Simulation summary

Within LDA, InAlP2 (indium aluminum phosphide) (P3m1) is found to have a volume of 22.3 Å³ per atom.
Within GGA-PBE, TaMo5N6 (tantalum molybdenum nitride) (Cm) is found to have a volume of 10.3 Å³ per atom.
CdZn3S2Se2 (P3m1) (-2.4% uniaxial strain along [1-100]) was studied in GGA-PBE, where its volume equals 23.0 Å³ per atom.
Within GGA-PBE, wolframite InTaO4 (P2/c) is found to have a volume of 12.5 Å³ per atom. In the lab, InTaO4 (P2/c) shows a volume of 11.98 Å³/atom (diffraction).